Computed values

Ti₂TaVC₄ (P2/m) by MS0 -> calculated band gap 0.00 eV
ordered Mg₀.₂₅Cd₀.₇₅S₀.₇₅Se₀.₂₅ (P3m1), at 1 GPa by DSH -> calculated band gap 2.67 eV
AlB₆N₄P₃ (R3m), -1.5% biaxial strain in the (0001) plane by SCAN -> calculated band gap 0.00 eV
Ga₂Al₃PBi₄ (R3m), on the lattice of Ga2Al3PSb4 by OFR2 -> calculated band gap 0.00 eV
InFeB₂O₆ (R3̄), +2% uniaxial strain along [11-20], other dimensions held by PBEsol (remark: not the ground state) -> calculated band gap 0.70 eV
Li₅NBr₂ (Immm), at 4 GPa by HISS -> calculated band gap 4.13 eV
TiSn₃S₆Te₂ (P3m1), -4.5% uniaxial strain along [11-20] by HSE06+D3(BJ) -> calculated band gap 0.00 eV
ordered SnPtS₂Te₁.₅Se₀.₅ (Cm) by r²SCAN+D3(BJ) -> calculated band gap 0.48 eV
Sc₂AlN₃ (P3̄m1), -0.5% biaxial strain in the (0001) plane by GW (G0W0@HSE06) -> calculated band gap 1.68 eV
Y₂Mn₃FeAl₄C₂ (Fmmm) by PBEsol+DMFT -> calculated band gap 0.00 eV
ordered RbNa₀.₅Li₀.₅S (P4̄m2) by GW (G0W0@HSE06) -> calculated band gap 4.78 eV
ordered Sn₀.₂₅Si₀.₂₅Ge₀.₅ (Pmm2) by HISS -> calculated band gap 0.42 eV
PtCoO2 (R-3m), +1.5% shear strain between [0001] and [11-20] by HSE06 -> calculated band gap 0.00 eV; vs experiment: unstrained PtCoO2 (delafossite 3R, R-3m): band gap 0 eV (metallic, no gap)
SrLaCdIn (F4̄3m) by r2SCAN -> calculated band gap 0.00 eV
Pb₃CGe₂ (I4̄m2) by r2SCAN -> calculated band gap 0.00 eV
InGa₂P₃ (Cmc2₁) by LDA -> calculated band gap 1.02 eV